First-principles data

MACE-MPA-0 (machine-learned potential) gives Mo4Rh8CoNi3 (space group Cm) an atomic volume of 14 Å^3/atom.
DFT (r2SCAN) predicts that Bi2O2S (space group Pnnm) has an atomic volume of 18 Å^3/atom.
DFT (r2SCAN) predicts that CaPtSiGe2 (space group I4mm) has an atomic volume of 19 Å^3/atom.
DFT (r2SCAN) predicts that KNaCdSnS4 (space group I-4) has an atomic volume of 27 Å^3/atom.
PET-OMat-S (machine-learned potential) gives NpAs2 (space group P4/nmm) an atomic volume of 21 Å^3/atom. As measured, it has a volume of 20.95 Å³/atom (diffraction).
DFT (r2SCAN) gives La2PtN2 (space group Fmmm) an atomic volume of 18 Å^3/atom.
DFT (PBEsol) gives TiZr3Pd2 (space group P4mm) an atomic volume of 18 Å^3/atom.
DFT (r2SCAN) predicts that Ti4Fe2As3 (space group Amm2) has an atomic volume of 15 Å^3/atom.
MACE-MPA-0 (machine-learned potential) predicts that Ag2SiAs2 (space group I-42d) has an atomic volume of 21 Å^3/atom.
EAM (force field) gives Ta4WMo (space group P4/mmm) an atomic volume of 17 Å^3/atom.
DFT (LDA) predicts that CrSeBr (space group P3m1) has an atomic volume of 21 Å^3/atom.
rVV10 predicts that PtSTe (space group Cm) has an atomic volume of 24 Å^3/atom.
DFT (PBEsol) predicts that Ti6MoCo5 (space group Cmmm) has an atomic volume of 13 Å^3/atom.
rVV10 predicts that CuF3 (space group C2/m) has an atomic volume of 13 Å^3/atom.
DFT (r2SCAN) predicts that Pt4Ni4Ga (space group I4/mmm) (remark: doubtful) has an atomic volume of 13 Å^3/atom.
MS1 gives K4AgAuBr10 (space group P4mm) an atomic volume of 35 Å^3/atom.
DFT (PBEsol) gives Rh3NiAl2 (space group P4/mmm) an atomic volume of 13 Å^3/atom.
r²SCAN+D3(BJ)-ATM gives LaYPt2 (space group Amm2) an atomic volume of 23 Å^3/atom.
DFT (PBEsol) predicts that WIrRh (space group P2_1/m) has an atomic volume of 14 Å^3/atom.
DFT (r2SCAN) gives Y2Pt4InAl (space group P-3m1) an atomic volume of 19 Å^3/atom.
DFT (r2SCAN) gives Ir2ZnGa (space group Cmmm) an atomic volume of 14 Å^3/atom.
DFT (PBEsol) predicts that Nb8ReWMo2 (space group C2/m) has an atomic volume of 17 Å^3/atom.
DFT (PBEsol) predicts that Mg4HgPbSe4Te2 (space group Cm) has an atomic volume of 30 Å^3/atom.
PET-OMat-S (machine-learned potential) predicts that Y3ScSb3Te (space group Amm2) has an atomic volume of 29 Å^3/atom.
PET-OMAD-S (machine-learned potential) gives In5CP4 (space group I4/m) an atomic volume of 19 Å^3/atom.
PET-MAD-S 1.6 (machine-learned potential) predicts that HfTaN2 (space group P-3m1) has an atomic volume of 11 Å^3/atom.
PET-OMat-S (machine-learned potential) gives Mg2NiGa3 (space group Cmcm) an atomic volume of 16 Å^3/atom.
DFT (PBEsol) predicts that CoNiAu2Sn8 (space group I4/mmm) has an atomic volume of 22 Å^3/atom.
PET-OMAD-S (machine-learned potential) predicts that Sr2RuGa3 (space group P6_3/mmc) has an atomic volume of 21 Å^3/atom.
DFT (r2SCAN) predicts that Y4ZnGa3 (space group Imm2) has an atomic volume of 24 Å^3/atom.
PET-OMat-S (machine-learned potential) predicts that β-FeB has an atomic volume of 8 Å^3/atom. In the lab, FeB (Pnma) shows a volume of 8.23 Å³/atom (300 K, diffraction).
PET-OMat-S (machine-learned potential) gives YRhCd4 (space group F-43m) an atomic volume of 21 Å^3/atom.